Calculated properties

Hg2 Mg1 S1 Te2 in Imm2, under uniaxial strain of +2% in the [100] direction, other dimensions fixed by MACE-MPA-0 (machine-learned potential) (remark: without LO-TO splitting) → top zone-centre optical mode 251 cm^-1
Al2 O6 Pb1 Ti1 in R32 by SevenNet-l3i5 (machine-learned potential) (remark: without LO-TO splitting) → top zone-centre optical mode 780 cm^-1
Cu6 Ni1 Pt1 in P4/mmm by GGA-PBE (remark: without LO-TO splitting) → top zone-centre optical mode 241 cm^-1
AlB2-type NbB2 in P6/mmm by r²SCAN (remark: without LO-TO splitting) → top zone-centre optical mode 799 cm^-1
zinc silicon nitride (ZnSiN2) in P3m1, (0001)-plane biaxial strain: +2.4% by PBE+D3(BJ) (remark: without LO-TO splitting) → top zone-centre optical mode 980 cm^-1
FeSi-type cobalt monosilicide, under uniaxial strain of +2% in the [001] direction, other dimensions fixed by MACE-MPA-0 (machine-learned potential) (remark: without LO-TO splitting) → top zone-centre optical mode 401 cm^-1; vs observed: unstrained CoSi (P213): highest zone-centre phonon 420 cm⁻¹ (single crystal, infrared reflectivity)
Cd1 O4 Zn3 in P-43m by GGA-PBEsol (remark: without LO-TO splitting) → top zone-centre optical mode 511 cm^-1
Ge5 Si1 W4 in Imm2 by PET-OMAD-S (machine-learned potential) (remark: without LO-TO splitting) → top zone-centre optical mode 350 cm^-1
wurtzite magnesium telluride, biaxially strained by +4.5% in the (10-10) plane, cell otherwise fixed by GGA-PBEsol (remark: without LO-TO splitting) → top zone-centre optical mode 234 cm^-1
tungsten(IV) selenide (WSe2), two-dimensional crystal by r²SCAN (remark: without LO-TO splitting) → top zone-centre optical mode 307 cm^-1
B2 RuSc in Pm-3m by r²SCAN (remark: without LO-TO splitting) → top zone-centre optical mode 219 cm^-1
B6 N5 Sb1 in Cm by GFN1-xTB (tight binding) (remark: without LO-TO splitting) → top zone-centre optical mode 1060 cm^-1